Calculated properties

Formula	Symmetry	Method	Result	experiment
Cr1 F7 Hf1 Rb1	Cmcm	r²SCAN+U	cell volume per atom 15.2 Å3/atom	-
Al3 Zr5	P6_3/mcm	r2SCAN	heat of formation -0.39 eV per atom	Al3 Zr5 (I4/mcm): formation enthalpy -384 kJ/mol (Knudsen effusion)
NaCoSi2O6	P43212	r2SCAN	cell volume per atom 13.5 Å3/atom	-
K1 O6 Sb1 W1	Ima2	r2SCAN	mass density 5.35 g/cc; signed distance to the hull of all other phases (positive above) -27 meV/atom; cohesion energy 5.23 eV per atom	K1 O6 Sb1 W1 (pyrochlore-related, Fd-3m): density 5.4886 g/cm³ (powder, calculated from X-ray cell)